Calculated properties

We ran r2SCAN+rVV10 on Ta_Mo (next to 6 S) in Mo₃CrS₄Se₄ (space group P3m1) (substituted fraction x = 1/9) (remark: doubtful) and found that its energy of substitution is -1.30 eV. When neutral V_Mo (site 3 of 3) in TiMoN₂ (space group C2/m) (pure-element reservoirs, 32-atom supercell) is calculated with PBEsol, the E_f is 2.47 eV. We ran r2SCAN on AgReO4 (space group I41/a) and found that its lattice constant a is 5.360 angstrom, its length of lattice vector c is 11.57 angstrom, its D_calc is 7.154 g/cm3, its average nearest-neighbor distance ⟨dNN⟩ is 1.875 angstrom and its shortest nearest-neighbor distance is 1.751 angstrom. In the lab, it shows a = 5.372, c = 11.793 Å (297 K, diffraction) and a density of 7.05 g/cm³ (298 K). When a sheet of SnO is calculated with PBEsol, the electron affinity χ is 2.92 eV.